Simulation summary

## (111) W$_{3}$B$_{2}$ surface (Cmmm, No. 65)
RPBE results
ΔE_N (RPBE): -1.53 eV
ΔE_O (RPBE): -1.11 eV
nitrogen adsorption energy minus oxygen adsorption energy calculated with the RPBE functional: -0.41 eV

## TmPt3 (Pm-3m)
DFT (r2SCAN) results
remark: 4f moments left out
net spin moment: 0.00 μB/atom

## Y$_{2}$BiO$_{2}$ (I4/mmm, No. 139)
DFT (r2SCAN) results
ΔE$_{f}$: -2.94 eV/atom

## (100) KAg$_{2}$Si$_{2}$ surface (I4/mmm, No. 139)
DFT-PBE results
work function Φ: 3.68 eV

## HfPd$_{3}$ (P6$_{3}$/mmc, No. 194)
DFT (r2SCAN) results
atomic volume: 15.8 Å³ per atom

## ZrN/HfO$_{2}$ (2.3 nm)/SiO$_{2}$ (0.7 nm) stack with 1 Ti and 2 Zr in the cap plane, 3 vacancies in the oxygen plane, 4 vacancies in the contact plane and 3 O in the second plane
LDA results
threshold voltage: 0.00963 V
base-10 logarithm of the gate leakage current density: -4.76 A/cm²
Φ$_{m}$,eff: 4.22 eV
interface separation work (W$_{sep}$): 6.28 J m⁻²

## Rb3B2C6 (R-3m), (0001) surface
r²SCAN+rVV10 results
specific surface energy: 0.11 J m⁻²

## Si: silicon with 1 Al, 1 Si and 1 H added, in charge state +2, structure 5b5998
PBEsol results
energy referenced to the starting point: -0.68 eV

## L12 ScIr3 (Pm-3m), (110) surface
DFT-PBE results
work function Φ: 4.44 eV

## LuRe$_{2}$BC (Cmcm, No. 63), compare: mixture
DFT (LDA) results
DFT-LDA atomic volume: 12.61 Å³ per atom
E$_{f}$ (LDA): -0.409 eV/atom

## AlHF2 (C2/c)
DFT (r2SCAN) results
calculated band gap: 6.50 eV

## Sc$_{3}$Mg$_{2}$Hf$_{2}$Al$_{13}$ (P4/mmm, No. 123), H interstitial defect (H$_\text{i}$)
DFT (r2SCAN) results
binding energy of a single interstitial H atom: 0.09 eV
ΔV$_{rel}$(H_i): -0.8 Å³
change in total magnetic moment of the cell on adding one H atom: 0.00 μB

## GdPdSb (P6$_{3}$mc, No. 186)
DFT (r2SCAN) results
atomic volume: 22.9 Å³ per atom

## Li$_{2}$GeO$_{3}$ (Cmc2$_{1}$, No. 36)
hybrid DFT (HSE06) results
calculated E$_{g}$^dir: 5.73 eV
measured: optical gap = 6.0 eV

## (103) C11b TaNi$_{2}$ surface, non-spin-polarized
DFT-PBE results
work function Φ: 4.60 eV

## Tl2MoS4 (I-42m)
hybrid DFT (HSE06) results
calculated band gap: 2.26 eV

## (10-10) CaYCuI$_{6}$ surface (P312, No. 149)
r²SCAN+rVV10 results
remark: perhaps lowered by a distortion
specific surface energy: 0.20 J m⁻²

## Mg$_{3}$PdGe$_{4}$O$_{12}$ (P1, No. 1)
DFT (r2SCAN) results
net spin moment: 0.00 μB/atom

## rhombohedral CdUO$_{4}$, element: O, temperature: 1200, vacancies: 2
PET-OMat, by classical dynamics results
log σ$_{ion}$ (or upper bound) for O from uMLIP MD at T = 1200 K and 2% O-site vacancy concentration: 0.30 S/cm
O diffusion activation energy E$_{a}$ (2% of O sites vacant, MD with a universal MLIP): 0.64 eV

## WSe2 with 30% WS2, doped with 10^19.2 cm⁻³ Nb, grown at 950 °C with anion share 0.7
r²SCAN results
remark: in holes, at the solubility limit
doping limit in cm⁻³ (log10): 20.92

## (11-21) BaRh$_{3}$B$_{2}$ surface (P6/mmm, No. 191)
DFT-PBE results
specific surface energy: 1.05 J m⁻²

## ScPdAu$_{2}$ (P4/mmm, No. 123)
DFT-PBEsol results
net spin moment: 0.00 μB/atom

## Na2PbHg3Cl12 (C2/m)
HSE06+D3 results
atomic volume: 26.6 Å³ per atom

## GaAlS3 (Cmc21), (010) surface
r²SCAN+rVV10 results
ionization potential: 6.88 eV

## ilmenite-type ZnGeO$_{3}$ (R-3, No. 148)
DFT (r2SCAN) results
calculated density: 6.26 g/cc
signed distance to the hull of all other phases (positive above): 10 meV atom⁻¹
crystal binding energy relative to isolated atoms: 4.53 eV/atom

## 3C-AlN (thickness 10 µm, doping 2e16 cm⁻³)
DFT-PBEsol results
ΔE vs. binaries: 22.7 meV atom⁻¹

## B2 RuSi
DFT-PBE results
net spin moment: 0.00 μB/atom

## (211) Re$_{3}$P$_{7}$ surface (Im-3m, No. 229), another termination
DFT (r2SCAN) results
specific surface energy: 1.03 J m⁻²

## (112) LaRhIn$_{2}$ surface (Cmcm, No. 63)
learned potential, on a structure that it relaxed and DFT didn't results
E$_{ads}$(C) (MLIP relaxation and energy): 3.17 eV
adsorption energy E$_{ads}$ of CH$_{3}$ (structure optimized and energy computed with a machine-learning interatomic potential): 0.54 eV
difference in adsorption energies (C minus CH$_{3}$) from geometry optimisation with a machine-learned force field: 2.63 eV

## rutile TaO2 (P42/mnm)
DFT (r2SCAN) results
net spin moment: 0.00 μB/atom

## CuI, doped with 10^15 cm⁻³ Li, grown at 280 °C with anion share 1
HSE (33% exact exchange) defect energies with mass action results
remark: an upper limit
log10 of the compensating charge density in cm⁻³: 12

## LiPbP$_{3}$O$_{9}$ (P-1, No. 2)
DFT (r2SCAN) results
single-particle level of the hole polaron measured from the VBM: 1.70 eV
energy gain upon hole self-trapping: 0.65 eV